DFT results

## EuYbH2Br2 (P4mm)
r²SCAN results
modulus of the hydrogen nuclear quadrupole coupling e²Qq/h: 0.0016 MHz
highest nuclear quadrupole resonance frequency of hydrogen: 0.0015 MHz

## monoclinic C6H16N6O10Zn (C2/c)
r²SCAN+rVV10 results
effective mass of electrons at an angle of 2° to [101]: 6.3 m₀
electron m* (∥ b): 13 m₀
effective mass of electrons at an angle of 14° to [10−1]: 16 m₀

## monoclinic BF3Gd2O3 (P2_1/c)
r²SCAN results
⟨V_Bader⟩(Gd): 13.8 Å^3
⟨V_Bader⟩(B): 1.4 Å^3
⟨V_Bader⟩(O): 12.7 Å^3
⟨V_Bader⟩(F): 13.1 Å^3

## HfZrSbP (P63mc)
r²SCAN results
single-crystal elastic constant C11: 189 GPa
single-crystal elastic constant C12: 78.0 GPa
single-crystal elastic constant C13: 94.4 GPa
single-crystal elastic constant C33: 213 GPa
single-crystal elastic constant C44: 116 GPa

## AcRhSbO6 (P-31c)
r²SCAN results
total magnetic moment per atom: 0.11 μB/atom

## NbVCu (P21/m)
r²SCAN results
bulk modulus: 163 GPa

## AgCoIrO6 (P-31c)
r²SCAN+U results
average partial charge on silver by Bader partitioning: 1.16 e
average partial charge on cobalt by Bader partitioning: 1.57 e
average partial charge on iridium by Bader partitioning: 2.34 e
average partial charge on oxygen by Bader partitioning: -0.85 e

## monoclinic ordered Y2Ge0.5Si0.5Te (P2/m)
HSE06 results
theoretical energy gap including spin-orbit interaction: 0.00 eV

## La5Zr3N8 (R-3m)
r²SCAN results
bulk modulus: 172 GPa

## monoclinic Ge2Pd3Sc2 (C2/m)
r²SCAN results
bare plasma frequency ω_pl: 2.99 eV
root-mean-square Fermi velocity: 3.86 ×10⁵ m/s
resistivity–mean free path product (ρλ): 23.1 ×10⁻¹⁶ Ω m²
plasma frequency along the direction where it is lowest: 2.60 eV
largest principal plasma frequency: 3.33 eV
ρ_0λ along the best axis: 18.5 ×10⁻¹⁶ Ω m²

## hexagonal NRe3 (P-6m2)
r²SCAN results
rigidity modulus: 221 GPa
modulus of elasticity: 564 GPa
Poisson coefficient: 0.27
theoretical density: 19.5 g/cm³
bulk modulus (K): 414 GPa
universal anisotropy: 0.05
measured: bulk modulus 395 GPa (hexagonal, powder, experimental bulk modulus from cited work)

## AgPoF6 (Fm-3m)
r²SCAN results
V/N: 20.4 Å^3/atom

## trigonal As2CaCePt2 (P-3m1)
r²SCAN results
Pt–As nearest-neighbor distance: 2.47 angstrom
Ce–Pt nearest-neighbor distance: 3.18 angstrom
Ca–As nearest-neighbor distance: 3.20 angstrom

## monoclinic Al7Bi4FeO18 (P2)
r²SCAN+U results
unsigned on-site spin magnetic moment (Fe, w/ SOC): 3.97 μ_B

## monoclinic Cl6HfPu (C2/m)
r²SCAN+rVV10 results
density of electronic states at ε_F: 0.20 per eV per atom

## GdFeTeO6 (P-31c)
r²SCAN+U results
m_h* (ab plane): 7.3 m₀
c-axis hole effective mass: 15 m₀